Calculated properties

evGW0 gives monoclinic Hf2TiO6 in P21/c, No. 14 a calculated bandgap energy of 5.62 eV.
HSE06+D3 predicts that triclinic AgRe8Te8Se8Cl31 in P1, No. 1 has a calculated bandgap energy of 2.55 eV.
HSE06 gives orthorhombic CaTi2O4 in Cmcm, No. 63 a calculated bandgap energy of 2.02 eV.
r2SCANh predicts that monoclinic RbAgGaAlS4 in C2/c, No. 15 has a calculated bandgap energy of 2.95 eV.
r2SCAN predicts that Mn7Si2B6 in Cmmm has a calculated bandgap energy of 0.00 eV.
HSE06 gives tetragonal Ba2AcSF5 in P4/nmm, No. 129 a calculated bandgap energy of 3.33 eV.
HSE06 gives orthorhombic LaReBeB3 in Pbam, No. 55 a calculated bandgap energy of 0.14 eV.
HSE06 predicts that SrCa3P2I2 in R-3m has a calculated bandgap energy of 2.39 eV.
r2SCAN+rVV10 gives corundum-type Mg4Ta2O9 in P-3c1, No. 165 a calculated bandgap energy of 4.81 eV.
HSE06 predicts that trigonal GaGeSi4Se in P-3m1, No. 164 has a calculated bandgap energy of 1.30 eV.
HSE06 predicts that tetragonal ZnAu2O4 in I41/amd, No. 141 has a calculated bandgap energy of 2.48 eV.
HSE06 gives half-Heusler LiMgAs a calculated bandgap energy of 1.94 eV.
HSE06 predicts that orthorhombic AlTi3O8 in Pmmn, No. 59 has a calculated bandgap energy of 1.50 eV.
HSE06 predicts that Cs3Al3Sb4 in P21/c has a calculated bandgap energy of 1.57 eV.
HSE06 predicts that triclinic GdYGaAlO6 in P-1, No. 2 has a calculated bandgap energy of 6.85 eV.
HSE06 predicts that BaZrP2 in R-3m has a calculated bandgap energy of 0.00 eV.
DD-r2SCANH with spin-orbit coupling predicts that chalcopyrite GaAlAs2 in I-42d, No. 122 has a calculated bandgap energy of 2.15 eV.
G0W0 with spin-orbit coupling gives orthorhombic Al2SbAs in Pmm2, No. 25 a calculated bandgap energy of 1.30 eV.
HSE06 gives Rb2Sr3Cl8 in C2/m a calculated bandgap energy of 6.58 eV.
HSE06 predicts that MgNiIr5CdB2 in Cmmm has a calculated bandgap energy of 0.00 eV.
r2SCANh gives triclinic KAg11Hg6Ge6S24 in P1, No. 1 (non-spin-polarized) a calculated bandgap energy of 1.67 eV.
HSE06 gives pyrochlore La2Hf2O7 in Fd-3m a calculated bandgap energy of 5.98 eV. As measured, La2Hf2O7 (Fd-3m) has a band gap of 5.6 eV (film, photoconductivity).
HSE06 predicts that trigonal GaAlS3 in P321, No. 150 has a calculated bandgap energy of 2.84 eV.
HSE06+D3 predicts that orthorhombic silver difluoride in Fmm2, No. 42 has a calculated bandgap energy of 2.68 eV. As measured, AgF2 (alpha-AgF2, Pbca) has a band gap of 2.2 eV (ceramic, spectroscopic ellipsometry).